Calculated properties

ZrSnS3Se in Cm, Br_S center (site 4 of 6), 16.7% Br-doped | rVV10 | density of states within about 0.4 eV of the Fermi level: 0.258 states/eV per atom
RaCrS2, (001)-oriented film, approximately 9 Å thick, indexed in the ordered unit cell, with Se on the outermost S sites | r²SCAN | calculated band gap: 0.00 eV
Ge7Si5 in Pm, neutral Si interstitial, 24-atom cell | HSE06 | calculated gap between filled and empty levels: 0.000 eV
double perovskite Sr2NiWO6 in I4/m | r²SCAN | largest spin moment on one atom: 1.687 μB [experimental value: ordered moment 1.9 μB (for Ni, give or take 0.2, at 1.5 K, by neutron diffraction, on a powder)]
Nb2CuZn3 in P6_3/mmc, Al_Zn center, 1 in every 18 substituted | PBEsol | substitution energy: -0.74 eV
Y3NbO7 in C222_1, V_Y^0 center (7-fold site), supercell of 44 atoms | PBEsol | net spin moment of the cell: 3 μB | largest spin moment on one atom: 0.666 μB
InGaO2 in R-3m, (11-20)-oriented surface, 4.5 Å slab | PBEsol | electron affinity: 4.31 eV
CdHg3Se3Te in R3m | r²SCAN | lattice constant a: 8.863 Å | lattice constant c: 10.88 Å
hexagonal perovskite BaNiO3, Br_O center, 8.33% Br-doped | PBEsol | net spin moment of the cell: 1 μB | largest spin moment on one atom: 0.633 μB
CaNi4O8 in R-3m, B_O center (site 1 of 2), 1 in every 16 substituted | r²SCAN | lattice constant a: 5.789 Å | lattice constant c: 17.85 Å | mean distance from the doped site to its 3 nearest neighbours: 1.377 Å | change in volume per atom: 11.97 %
Hf5Si3 in P6_3/mcm, Ru_Hf center (8-fold site), 1 in every 20 substituted | TASK | density of states within about 0.4 eV of the Fermi level: 0.464 states/eV per atom
HfTiNi2Ge4 in P4mm, vanadium-for-hafnium substitution, 1 in every 4 substituted | PBEsol | substitution energy: 1.41 eV